Computed values

BEEF-vdW predicts that monoclinic copper germanium sulfide (Cc) has a G_iso of 30.9 GPa, a polycrystalline Young's modulus E of 79.7 GPa, a ν_iso of 0.292, an elastic constant C11 of 117 GPa, an elastic constant C12 of 42.4 GPa and an elastic constant C13 of 35.1 GPa.
OFR2 gives AlTi4N3 (P63/mmc) a volume per atom of 11.1 A^3/atom. In experiments on AlTi4N3 (P63/mmc), the volume is 11.33 Å³/atom (diffraction).
HSE06 with spin-orbit coupling predicts that BaAl4Se7 (Pc) (on the r2SCAN+rVV10 structure) has a computed min. direct gap of 3.32 eV.
r²SCAN+rVV10 predicts that modified-fluorite ruthenium dioxide has a bulk elastic modulus of 272 GPa. In the lab, RuO2 (Pa-3) shows a bulk modulus of 399 GPa (cubic Pa-3).
B3LYP gives samarium aluminate perovskite (remark: of the electrons alone, at long wavelengths) a refractive index n of 1.97 and a birefringence δ of 0.0304.
r²SCAN, Reuss's bound at 300 K gives rock-salt LiBr (Fm-3m) a bulk elastic modulus of 23 GPa. In experiments on it, the bulk modulus is 26.3 GPa (4.2 K).
r2SCAN meta-GGA predicts that CdSiO3 (cadmium metasilicate) (P21/c) has an atomisation energy per atom of 5.22 eV/atom.
revPBE+D3 gives α-SnSe (Pnma) a volume per atom of 25.6 A^3/atom. As measured, SnSe (Fm-3m) has a volume of 27.27 Å³/atom (diffraction).
r²SCANh gives LiInS2 (lithium thioindate) (Pna21) a computed min. direct gap of 3.39 eV. In experiments on it, the band gap is 3.57 eV (orthorhombic wurtzite-type (beta-NaFeO2 type), single crystal, 300 K, optical absorption edge).
DFT (PBEsol) predicts that GaSb (gallium antimonide) has an elastic constant C33 of 80.8 GPa, an elastic constant C44 of 39.9 GPa and an elastic constant C66 of 39.9 GPa. Experimentally, GaSb (F-43m) has a C44 of 43.16 GPa (298 K, ultrasonic wave velocities).
rVV10 gives AlB2-type ZrB2 (P6/mmm) an a-axis length of 3.175 Å and a lattice constant c of 3.570 Å. In experiments on it, a = 3.17 Å (AlB2 type).
G0W0 from PBE gives cubic zirconium tungstate (P213) (on the r2SCAN structure) a computed band-gap energy of 5.77 eV. In the lab, it shows a band gap of 4.0 eV (powder).
B3LYP predicts that ZrCl3 (zirconium trichloride) (P63/mcm) (remark: it relaxed far from the starting structure; in its own antiferromagnetic order) has a magnetization M of 0.00 μB per atom.
r²SCAN+D4 predicts that rutile-type cobalt(II) fluoride has a ΔEf of -2.25 eV/atom. Experiment gives it a formation enthalpy of -692 kJ/mol, or -2.391 eV/atom (single crystal, 298 K).
revPBE+D3 predicts that Cr2SiO4 (chromium(II) orthosilicate) (Fddd) (remark: D3 may have made this false) has a computed min. direct gap of 1.78 eV.
r²SCAN0 predicts that orthorhombic lithium thiogallate has a volume per atom of 19.9 A^3/atom. In the lab, LiGaS2 (Pna21) shows a volume of 20.01 Å³/atom (diffraction).
LAK predicts that Cs3As (cesium arsenide) (P63cm) has a volume per atom of 49.0 A^3/atom. When it is measured, the volume is 46.77 Å³/atom (293 K, diffraction).
optB88-vdW gives Ti3AlC2 (P63/mmc) (remark: the same as without the splitting, since it is a metal in optB88-vdW) a highest vibrational frequency at Γ including longitudinal-transverse optical splitting of 655 cm⁻¹.
r²SCAN-L predicts that NaCl-type calcium selenide has a ΔEf of -2.23 eV/atom. In experiments on it, the formation enthalpy is -88 kcal/mol, or -1.91 eV/atom (298 K).
HSE06 hybrid DFT gives 3C-silicon carbide (F-43m) a TO phonon frequency at Γ of 810 cm⁻¹. As measured, it has a zone-centre TO phonon of 796.2 cm⁻¹ (3C, zero-pressure intercept of fit to pressure data, Raman scattering).
rev-vdW-DF2 gives HoMnO3 (P63cm) a volume per atom of 12.2 A^3/atom. Experiment gives it a volume of 12.43 Å³/atom (diffraction).
revPBE predicts that CoB (cobalt monoboride) (Pnma) has a Co spin magnetic moment ms of 0.00 μB.
rev-vdW-DF2 predicts that chalcopyrite copper gallium telluride has a ΔEf of -0.24 eV/atom. In experiments on it, the formation enthalpy is -168.2 kJ/mol, or -0.4358 eV/atom.
PET-OMATPES (a learned potential that was trained on r²SCAN), at its own relaxed structure and not DFT's gives wolframite-type nickel tungstate a volume per atom of 10.6 A^3/atom. Measurements on it find a volume of 10.65 Å³/atom (diffraction).
B3LYP gives KSb (P21/c) a computed min. direct gap of 1.56 eV. In experiments on KSb (P21/c), the band gap is 0.9 eV.
r²SCAN+U gives kosmochlor (NaCrSi2O6) an a-axis length of 9.593 Å, a length of lattice vector b of 8.714 Å, a lattice constant c of 5.280 Å and a β angle of 107.68 °. Experiment gives NaCrSi2O6 (C2/c) a = 9.579, b = 8.722, c = 5.267 Å (single crystal, 297 K, single-crystal X-ray diffraction, on the paper's own axes).
DFT (PBEsol) gives NaYTe4O10 (P42/nbc) an a-axis length of 8.950 Å and a lattice constant c of 13.377 Å. As measured, it has a = 8.934, c = 13.485 Å (298 K, diffraction).
DFT (PBEsol) predicts that HgF (mercurous fluoride) (I4/mmm) has a ΔEf of -1.18 eV/atom. Experiment gives it a formation enthalpy of -485 kJ/mol for Hg2F2 (298 K).
r²SCAN+D3 predicts that Cu3PS4 (Pmn21) has a ΔEf of -0.37 eV/atom.
RPBE predicts that Na2ZnGe2S6 (Cc) (remark: it relaxed far from the starting structure) has a ΔEf of -0.69 eV/atom.
HSE06 hybrid DFT predicts that sulvanite-type copper niobium selenide has an a-axis length of 5.741 Å. Experiment gives it a = 5.654 Å (powder).
r²SCAN+D3 predicts that BaHo2ZnO5 (Pnma) has a volume per atom of 13.5 A^3/atom. As measured, BaHo2ZnO5 (Pnma) has a volume of 13.87 Å³/atom (diffraction).